Simulation summary

Formula, Symmetry, System, Functional, Calculated lowest direct bandgap [eV], expt.
Ga2TeSe, P3m1, "sheet, 2 layers", DFT-LDA, 1.087, "GaTe0.5Se0.5 (alloy, monoclinic, C2/m): band gap = 1.8 eV (nanostructure, photoluminescence)"
MgZnO2, R3m, -, HSE03, 2.936, "MgZnO2 (alloy, P63mc): band gap = 4.5 eV (film)"
ordered Sc0.5Al0.5N, Pmmn, -, HSE, 2.053, -
AlYO3, R-3c, -, GGA-PBEsol, 5.019, -
BiNaO2, C2/c, "(001) facet, film 7.2 angstroms in thickness", GGA-PBEsol, 1.285, -
scheelite-type ReAgO4, -, -, HSE06@PBE, 3.917, -
BiSb3Se4Te2, Pm, "sheet, layer number N = 1", HSE06@PBE, 1.591, -
Al2O3, -, "(0001) film, about 9 Å thick, with Sc for the outermost Al", HSE, 2.820, -